First-principles data

Q: What does r2SCAN meta-GGA give for CaIn2N2 (R-3m)?
A: The wavelength (dip in reflectance) is 440 nm and the reflectance (dip in reflectance) is 28 %.

Task: estimate the r2SCAN+U+rVV10 result for Ra2MnBr6 (P21/c).
Answer: largest spin moment within a sphere 4.54 μB, mean spin splitting in the top 1 eV of filled states 0.010 eV, mean spin splitting in the bottom 1 eV of empty states 0.009 eV and best other order less best altermagnet 0.3 meV per magnetic atom

Task: estimate the r2SCAN+rVV10 result for RhBi2 (Pnnm, #58).
Answer: resistivity times mean free path along worst axis 33.1 ×10⁻¹⁶ Ω m²

Q: What does r2SCAN meta-GGA give for strontium molybdate (SrMoO4) (P2_1/c, #14)?
A: The quadrupole coupling size (Mo) is 3.91 MHz and the highest NQR line (Mo) is 1.05 MHz.

Task: estimate the r2SCAN meta-GGA result for LiRuIn2 (Fm-3m, #225).
Answer: states at the Fermi level 0.49 per eV per atom

Task: estimate the r2SCAN meta-GGA result for Cs2K(CO3)2 (C2/m).
Answer: plasma frequency 0.44 eV, rms Fermi velocity 0.37 ×10⁵ m/s, resistivity times mean free path 97.1 ×10⁻¹⁶ Ω m², lowest plasma frequency 0.32 eV, highest plasma frequency 0.53 eV and resistivity times mean free path along best axis 68.2 ×10⁻¹⁶ Ω m²

Q: What does HSE06 hybrid DFT give for K3Al2(PO4)3 (Pna2_1, #33)?
A: The computed band gap is 6.3 eV.

Task: estimate the r2SCAN+rVV10 result for PuIn2Bi (P4/mmm, #123).
Answer: magnetic moment 0.0 μB/atom

Task: estimate the r2SCAN meta-GGA result for Ca7CoN6 (Pbcn).
Answer: electrons per atom (filled shells, Co 3d) 7.0, band centre from the valence band top (filled shells, Co 3d) -4.04 eV, electrons per atom (filled shells, N 2p) 4.7 and band centre from the valence band top (filled shells, N 2p) -1.79 eV

Q: What does r2SCAN+U give for Ca2CeWO6 (R-3, #148) (remark: One compound that might be among its lowest competing phases, Ce16O27 (from the Materials Project, space group P1, with 86 atoms in its primitive cell), went uncalculated, so the energy above the hull may be too low)?
A: The energy above hull is 124 meV/atom.

Task: estimate the r2SCAN+rVV10 result for C17H13BF4N2O3 (P-1, #2).
Answer: electrons per atom (filled shells, C 2p) 2.6, band centre from the valence band top (filled shells, C 2p) -5.13 eV, electrons per atom (filled shells, H 1s) 0.7, band centre from the valence band top (filled shells, H 1s) -5.28 eV, electrons per atom (filled shells, B 2p) 0.8 and band centre from the valence band top (filled shells, B 2p) -6.12 eV

Q: What does HSE06 hybrid DFT give for Sr2Cr(CO3)F5 (P2_1/c, #14)?
A: The computed least direct gap is 5.86 eV.